Simulation summary

Compound  Symmetry  Theory  Remark  Result  expt.
Cr3Si-type trimolybdenum silicide  -  optB88-vdW  -  rigidity modulus μ of the isotropic aggregate 122 GPa; E<sub>iso</sub> 314 GPa; orientation-averaged Poisson's ratio 0.288; elastic stiffness coefficient c<sub>11</sub> 456 GPa; elastic stiffness coefficient c<sub>12</sub> 142 GPa; elastic stiffness coefficient c<sub>13</sub> 142 GPa  Young's modulus = 294.2 GPa (293 K), C11 = 505 GPa (single crystal, nanoindentation)
trigonal bismuth telluroiodide  P3m1  B3LYP  it relaxed far from the starting structure  high-frequency dielectric constant ε<sub>∞</sub> 5.67  electronic permittivity = 19 (in the basal plane)